Simulation summary

## AlBSb2 (P-6m2)
PBE+D3(BJ) results
cell volume per atom: 22 A^3/atom

## RhCu3 (Cmmm), -1.5% biaxial strain in the (001) plane
PET-OMAD-S (machine-learned potential) results
cell volume per atom: 12 A^3/atom

## rhombohedral Ag2AlCu2 (#160), +3.6% uniaxial strain along [0001]
EAM (force field) results
cell volume per atom: 15 A^3/atom

## trigonal ordered Mg0.25Zn0.75O (#156), +2.4% biaxial strain in the (11-20) plane
optB88-vdW results
cell volume per atom: 12 A^3/atom

## rhombohedral Bi2MgZr (#166)
LDA results
cell volume per atom: 26 A^3/atom

## trigonal ordered WS1.25Te0.75 (#156)
SevenNet-0+D3(BJ) (machine-learned potential) results
cell volume per atom: 20 A^3/atom

## hexagonal GeNi4Pt (#187)
r²SCAN results
cell volume per atom: 12 A^3/atom

## Sr2HfMnO6 (P4/mmm), started as Pmmm
PET-OMat-S (machine-learned potential) results
cell volume per atom: 13 A^3/atom

## monoclinic C2Mo3N2Nb (#6), -0.8% biaxial strain in the (010) plane
BLYP results
cell volume per atom: 11 A^3/atom

## cubic Mn3O4 (#227), at 8 GPa
PBEsol results
cell volume per atom: 9 A^3/atom
expt.: Mn3O4 (I41/amd) at ambient pressure: volume = 11.16 Å³/atom (diffraction)

## monoclinic Ge2OPSb (#8), -0.75% biaxial strain in the (100) plane
PET-OMat-S (machine-learned potential) results
cell volume per atom: 24 A^3/atom

## tetragonal ordered Ge0.5Si2.5N4 (#82), +4.5% biaxial strain in the (100) plane
PBEsol results
cell volume per atom: 10 A^3/atom

## Li2Pb2Mg2O5 (P-3m1)
MACE-MPA-0 (machine-learned potential) results
cell volume per atom: 12 A^3/atom

## hexagonal CdClHO (#186), -1.2% uniaxial strain along [11-20]
PET-OMat-S (machine-learned potential) results
cell volume per atom: 16 A^3/atom
expt.: unstrained CdClHO (P63mc): volume = 14.87 Å³/atom (diffraction)

## tetragonal CSi (#119), -2% biaxial strain in the (001) plane
PBE+D3(BJ)-ATM results
cell volume per atom: 10 A^3/atom
expt.: unstrained CSi (R3m): volume = 10.35 Å³/atom (diffraction)

## ZrPdSn (F-43m), -1.5% biaxial strain in the (111) plane
MACE-MPA-0 (machine-learned potential) results
cell volume per atom: 21 A^3/atom
expt.: unstrained ZrPdSn (F-43m): volume = 21.05 Å³/atom (diffraction)

## orthorhombic BeCdSSe (#25)
LDA results
cell volume per atom: 20 A^3/atom

## purple gold (Al2Au)
PET-OMAD-S (machine-learned potential) results
cell volume per atom: 18 A^3/atom
expt.: volume = 18.00 Å³/atom (diffraction)

## hexagonal SSeW (#187)
PET-MAD-S 1.6+D3(BJ) (machine-learned potential) results
cell volume per atom: 19 A^3/atom

## monoclinic Nb3Ru5TiW (#6)
SevenNet-l3i5 (machine-learned potential) results
cell volume per atom: 16 A^3/atom

## trigonal MoNbP4Ta2 (#156)
r²SCAN results
cell volume per atom: 15 A^3/atom

## L12 AuAg3 (Pm-3m)
EAM (force field) results
cell volume per atom: 17 A^3/atom

## triclinic AsGa3In2N4 (#1)
PBEsol results
cell volume per atom: 15 A^3/atom

## trigonal Ag3BrF5Li3 (#156)
SevenNet-l3i5 (machine-learned potential) results
cell volume per atom: 13 A^3/atom